First-principles data

chalcopyrite copper indium diselenide in I-42d, no. 122, r2SCAN-optimized structure by HSE06 with spin-orbit coupling → calculated direct band gap 0.67 eV [experimental value: band gap = 1.05 eV (optical absorption)]
cubic potassium manganese fluoride by HSE06+D3 → calculated direct band gap 5.19 eV
AuTeI in P21/c, no. 14, cell and ions relaxed in r2SCAN+rVV10 by HSE06 → calculated direct band gap 1.45 eV [experimental value: optical gap = 0.9 eV (approximate value, spectral reflectance)]
RbPSe6 in Pca21, no. 29 by HSEsol → calculated direct band gap 2.79 eV